r2SCAN+rVV10 run on MnBiSbTe4, ultrathin sheet, in-plane strain: +3.6%, biaxial finished: net magnetic moment μ = 0.71 μB/atom
DFT (LDA) run on CdMnSe2 (space group Pm), +2% isotropic strain within the (100) plane finished: net magnetic moment μ = 0.00 μB/atom
DFT-PBEsol run on FeCoMnNi (space group Pmmm), +2% [100] uniaxial strain, lateral dimensions fixed finished: net magnetic moment μ = 1.09 μB/atom [measured: unstrained FeCoMnNi (fcc, Fm-3m): saturation moment per atom 0.19 μB (as-cast, not at 0 K)]
DFT (LDA) run on HgBa2Ca2Mn3O8 (space group P4/mmm), fixed HgBa2Ca2Cu3O8 cell finished: net magnetic moment μ = 0.62 μB/atom
PBE+U run on LiCrF5 (space group P21/c) finished: net magnetic moment μ = 0.00 μB/atom
DFT-PBEsol run on LaFeNi4 (space group P-6m2), +2.4% biaxial (11-20) strain at constant perpendicular cell length finished: net magnetic moment μ = 0.63 μB/atom
DFT-r2SCAN run on CsMn2P2 (space group I4/mmm), -2.25% isotropic strain within the (110) plane finished: net magnetic moment μ = 0.84 μB/atom
DFT-PBEsol run on calcite-type FeCO3, -3% [1-100] uniaxial strain finished: net magnetic moment μ = 0.80 μB/atom
revPBE run on TiFeCl6, ultrathin sheet finished: net magnetic moment μ = 0.50 μB/atom
DFT-r2SCAN run on VCrCl6, ultrathin sheet, in-plane strain: +3%, biaxial finished: net magnetic moment μ = 0.62 μB/atom
DFT-PBE run on CrPS4, sheet, -1% biaxial strain in its plane finished: net magnetic moment μ = 0.50 μB/atom
DFT-r2SCAN run on FeCo2NiB4 (space group Amm2), +2.4% [001] uniaxial strain finished: net magnetic moment μ = 0.10 μB/atom
DFT-PBEsol run on CrN (space group Fm-3m), on the lattice of NbN finished: net magnetic moment μ = 1.41 μB/atom
DFT-PBEsol run on CoCuAl2 (space group P4mm) finished: net magnetic moment μ = 0.15 μB/atom
DFT-r2SCAN run on FePd (space group R-3m), AFM stacking of FM (11-20) layers finished: net magnetic moment μ = 0.00 μB/atom [measured: Fe0.5Pd0.5 (alloy, Fm-3m): saturation moment per atom 1.604 μB]
DFT-PBEsol run on Hf2TiVN4 (space group Cmmm), +1% biaxial strain in the (001) plane finished: net magnetic moment μ = 0.11 μB/atom